When Ni3Au2AgPb2 (space group Amm2) is calculated with r²SCAN, the lattice constant a is 4.027 Å, the b is 6.794 Å, the cell parameter along the c axis is 10.75 Å, the crystallographic density Dx is 12.34 g/cm^3 and the nearest-neighbor distance averaged over all atoms is 2.561 Å.
When Mg₄Hg₂STe₅ (space group P3m1, no. 156) (at 2 GPa) is calculated with r²SCAN, the lattice constant a is 4.124 Å, the cell parameter along the c axis is 20.34 Å, the crystallographic density Dx is 6.478 g/cm^3, the nearest-neighbor distance averaged over all atoms is 2.880 Å, the d_min(Te–first shell) is 2.913 Å and the largest Te–ligand distance in the first coordination shell is 3.039 Å.
When InGeS₃ (space group C2/m, no. 12) (at 0.5 GPa) is calculated with r2SCAN+D3(BJ), the lattice constant a is 12.25 Å, the b is 3.620 Å, the cell parameter along the c axis is 10.02 Å, the crystallographic density Dx is 4.242 g/cm^3, the nearest-neighbor distance averaged over all atoms is 2.308 Å and the d_min(Ge–first shell) is 2.217 Å.
We ran r²SCAN on Sc2Y2GaN5 (space group R-3m) and found that its lattice constant a is 3.276 Å, its cell parameter along the c axis is 39.57 Å, its crystallographic density Dx is 5.519 g/cm^3 and its nearest-neighbor distance averaged over all atoms is 2.292 Å.
When D019 Fe3Ga (space group P63/mmc) (-3% biaxial strain in the (0001) plane) is calculated with PBEsol, the lattice constant a is 4.941 Å, the cell parameter along the c axis is 4.179 Å, the crystallographic density Dx is 8.919 g/cm^3, the nearest-neighbor distance averaged over all atoms is 2.412 Å, the d_min(Ga–first shell) is 2.471 Å and the largest Ga–ligand distance in the first coordination shell is 2.555 Å.
When HfWO₅ (space group C2/m, no. 12) (-0.5% uniaxial strain along [001]) is calculated with r²SCAN, the lattice constant a is 7.721 Å, the b is 7.799 Å, the cell parameter along the c axis is 6.811 Å, the crystallographic density Dx is 7.468 g/cm^3, the nearest-neighbor distance averaged over all atoms is 1.885 Å and the d_min(O–first shell) is 1.846 Å.
We ran r2SCAN+rVV10 on TiRuBr₆ (space group P3̄1m, no. 162) (+1% biaxial strain in the (0001) plane) and found that its lattice constant a is 6.537 Å, its cell parameter along the c axis is 5.973 Å, its crystallographic density Dx is 4.720 g/cm^3, its nearest-neighbor distance averaged over all atoms is 2.518 Å, its d_min(Ru–first shell) is 2.517 Å and its largest Ru–ligand distance in the first coordination shell is 2.517 Å.
We ran r²SCAN on Cd₆MgZnS₆Se₂ (space group Fmm2, no. 42) (+3.6% biaxial strain in the (010) plane) and found that its lattice constant a is 8.575 Å, its b is 8.013 Å, its cell parameter along the c axis is 24.26 Å, its crystallographic density Dx is 4.441 g/cm^3, its nearest-neighbor distance averaged over all atoms is 2.526 Å and its d_min(Zn–first shell) is 2.380 Å.
We ran r²SCAN on Mo₁₀Si₆C (space group P3̄1m, no. 162) and found that its lattice constant a is 7.313 Å, its cell parameter along the c axis is 5.053 Å, its crystallographic density Dx is 8.089 g/cm^3 and its nearest-neighbor distance averaged over all atoms is 2.378 Å.
We ran r2SCAN+D3(BJ) on C₁₀H₁₂N₂ (space group P2₁/c, no. 14) (at 0.5 GPa) and found that its lattice constant a is 4.942 Å, its b is 7.138 Å, its cell parameter along the c axis is 11.10 Å, its crystallographic density Dx is 1.367 g/cm^3, its nearest-neighbor distance averaged over all atoms is 1.095 Å and its d_min(H–first shell) is 1.014 Å.
When CrRu₂MgZn (space group Pmmn, no. 59) (+0.75% biaxial strain in the (100) plane) is calculated with r²SCAN, the lattice constant a is 2.931 Å, the b is 16.30 Å, the cell parameter along the c axis is 5.903 Å, the crystallographic density Dx is 8.096 g/cm^3, the nearest-neighbor distance averaged over all atoms is 2.573 Å and the d_min(Cr–first shell) is 2.503 Å.
When HfCo₄Ge₆ (space group I4̄2m, no. 121) (+1% uniaxial strain along [110]) is calculated with r²SCAN, the lattice constant a is 6.149 Å, the cell parameter along the c axis is 8.513 Å, the crystallographic density Dx is 8.772 g/cm^3, the nearest-neighbor distance averaged over all atoms is 2.336 Å, the d_min(Hf–first shell) is 2.773 Å and the largest Hf–ligand distance in the first coordination shell is 3.466 Å.
We ran r²SCAN on Sr₂Zn₄Ga₃Sn (space group P4̄m2, no. 115) and found that its lattice constant a is 4.398 Å, its cell parameter along the c axis is 10.95 Å, its crystallographic density Dx is 5.997 g/cm^3, its nearest-neighbor distance averaged over all atoms is 2.735 Å, its d_min(Zn–first shell) is 2.507 Å and its largest Zn–ligand distance in the first coordination shell is 2.724 Å.
We ran r²SCAN on V5W2Cr (space group I4/mmm) (at 12 GPa) and found that its lattice constant a is 4.205 Å, its cell parameter along the c axis is 11.77 Å, its crystallographic density Dx is 10.76 g/cm^3, its nearest-neighbor distance averaged over all atoms is 2.547 Å, its d_min(V–first shell) is 2.531 Å and its largest V–ligand distance in the first coordination shell is 3.069 Å.
We ran r²SCAN on In5N2Sb3 (space group Imm2) (-0.8% uniaxial strain along [010]) and found that its lattice constant a is 3.486 Å, its b is 24.34 Å, its cell parameter along the c axis is 5.561 Å, its crystallographic density Dx is 6.809 g/cm^3, its nearest-neighbor distance averaged over all atoms is 2.477 Å and its d_min(N–first shell) is 2.131 Å.
We ran r²SCAN on Ba₂IrPtSe₆ (space group Fm3̄m, no. 225) (at 2 GPa) and found that its lattice constant a is 10.01 Å, its crystallographic density Dx is 7.521 g/cm^3, its nearest-neighbor distance averaged over all atoms is 2.705 Å, its d_min(Pt–first shell) is 2.511 Å, its largest Pt–ligand distance in the first coordination shell is 2.511 Å and its ΔV/V is -2.572 %.
When RhNiCuIn₂ (space group P3m1, no. 156) (at 3 GPa) is calculated with PBEsol, the lattice constant a is 4.236 Å, the cell parameter along the c axis is 5.153 Å, the crystallographic density Dx is 9.430 g/cm^3, the nearest-neighbor distance averaged over all atoms is 2.512 Å and the d_avg (In site to first-shell neighbours) is 2.690 Å.
We ran r²SCAN on VTi₂Si₃C₆ (space group P3m1, no. 156) (+2% uniaxial strain along [11-20]) and found that its lattice constant a is 3.170 Å, its cell parameter along the c axis is 15.77 Å, its crystallographic density Dx is 3.622 g/cm^3, its nearest-neighbor distance averaged over all atoms is 1.921 Å, its d_min(Si–first shell) is 1.884 Å and its largest Si–ligand distance in the first coordination shell is 1.941 Å.
When V₅Ge (space group Cmmm, no. 65) is calculated with r²SCAN, the lattice constant a is 4.135 Å, the b is 12.32 Å, the cell parameter along the c axis is 3.146 Å, the crystallographic density Dx is 6.784 g/cm^3 and the nearest-neighbor distance averaged over all atoms is 2.560 Å.
We ran r²SCAN on a two-dimensional (2D) nanosheet of chromium(III) oxide chloride (-0.5% uniaxial strain in its plane, at right angles to a shortest lattice vector) and found that its lattice constant a is 3.193 Å, its b is 3.849 Å, its nearest-neighbor distance averaged over all atoms is 2.091 Å, its vertical distance between the top and bottom atoms is 5.078 Å, its d_min(Cl–first shell) is 2.325 Å and its largest Cl–ligand distance in the first coordination shell is 2.325 Å.
When Hf₂Sn₃Te₁₀ (space group P3̄m1, no. 164) (-1% biaxial strain in the (0001) plane) is calculated with r2SCAN+D3(BJ), the lattice constant a is 4.011 Å, the cell parameter along the c axis is 34.10 Å, the crystallographic density Dx is 6.953 g/cm^3, the nearest-neighbor distance averaged over all atoms is 2.909 Å, the d_min(Sn–first shell) is 2.922 Å and the largest Sn–ligand distance in the first coordination shell is 2.927 Å.
When Cu₈Ga (space group I4/mmm, no. 139) (+2% uniaxial strain along [001]) is calculated with r²SCAN, the lattice constant a is 7.565 Å, the cell parameter along the c axis is 3.720 Å, the crystallographic density Dx is 9.017 g/cm^3, the nearest-neighbor distance averaged over all atoms is 2.506 Å, the d_min(Cu–first shell) is 2.493 Å and the largest Cu–ligand distance in the first coordination shell is 2.587 Å.
We ran r²SCAN on Zn₂In₂As₂SeS (space group Pm, no. 6) and found that its lattice constant a is 8.253 Å, its b is 4.154 Å, its cell parameter along the c axis is 11.69 Å, its crystallographic density Dx is 5.150 g/cm^3, its nearest-neighbor distance averaged over all atoms is 2.479 Å and its conventional unit cell angle β is 90.57 degrees.
We ran r²SCAN on CsCuC₂ (space group P4₂/mmc, no. 131) and found that its lattice constant a is 4.915 Å, its cell parameter along the c axis is 9.285 Å, its crystallographic density Dx is 3.264 g/cm^3 and its nearest-neighbor distance averaged over all atoms is 1.942 Å. In the lab, it shows a = 4.941 Å (X-ray powder diffraction).
We ran r²SCAN on Na₂LaSbTe₃S (space group Pm, no. 6) and found that its lattice constant a is 7.799 Å, its b is 4.384 Å, its cell parameter along the c axis is 7.878 Å, its crystallographic density Dx is 4.750 g/cm^3, its nearest-neighbor distance averaged over all atoms is 2.934 Å and its conventional unit cell angle β is 110.5 degrees.
We ran PBEsol on Pd₃NiAu₂ (space group P4/mmm, no. 123) (spins alternating (001) planes) and found that its lattice constant a is 2.790 Å, its cell parameter along the c axis is 11.31 Å, its crystallographic density Dx is 14.56 g/cm^3 and its nearest-neighbor distance averaged over all atoms is 2.670 Å.
When AlB₄NP₄ (space group R3m, no. 160) (at 20 GPa) is calculated with r²SCAN (remark: doubtful: the k-mesh, or the interpolation on it, may be too coarse), the lattice constant a is 3.003 Å and the cell parameter along the c axis is 40.47 Å.
We ran r²SCAN on Sr₄CuAuAs₂ (space group P4/mmm, no. 123) (P4/mmm order with 67% unlike pairs) and found that its lattice constant a is 5.324 Å, its cell parameter along the c axis is 7.704 Å, its crystallographic density Dx is 5.786 g/cm^3 and its nearest-neighbor distance averaged over all atoms is 3.284 Å.
We ran PBEsol on Co6Fe3Al2In (space group Immm) (-2.25% uniaxial strain along [100]) and found that its lattice constant a is 3.939 Å, its b is 5.844 Å, its cell parameter along the c axis is 12.07 Å, its crystallographic density Dx is 8.245 g/cm^3, its nearest-neighbor distance averaged over all atoms is 2.416 Å and its d_min(In–first shell) is 2.518 Å.
When strontium metatantalate (space group P4/mmm, no. 123) (+1% biaxial strain in the (001) plane) is calculated with HSE06, the lattice constant a is 3.968 Å, the cell parameter along the c axis is 7.917 Å, the crystallographic density Dx is 7.266 g/cm^3, the nearest-neighbor distance averaged over all atoms is 2.051 Å, the d_min(Ta–first shell) is 1.905 Å and the largest Ta–ligand distance in the first coordination shell is 2.053 Å.
We ran r2SCAN+D3(BJ) on TaPCl (space group Cm, no. 8) (+1% biaxial strain in the (001) plane) and found that its lattice constant a is 16.51 Å, its b is 3.356 Å, its cell parameter along the c axis is 6.536 Å, its crystallographic density Dx is 7.170 g/cm^3, its nearest-neighbor distance averaged over all atoms is 2.423 Å and its d_min(Ta–first shell) is 2.419 Å.
When FeCo₃Pd (space group P1̄, no. 2) (+1% uniaxial strain along [010]) is calculated with PBEsol, the lattice constant a is 5.669 Å, the b is 6.729 Å, the cell parameter along the c axis is 6.721 Å, the crystallographic density Dx is 9.722 g/cm^3, the nearest-neighbor distance averaged over all atoms is 2.459 Å and the d_min(Fe–first shell) is 2.428 Å.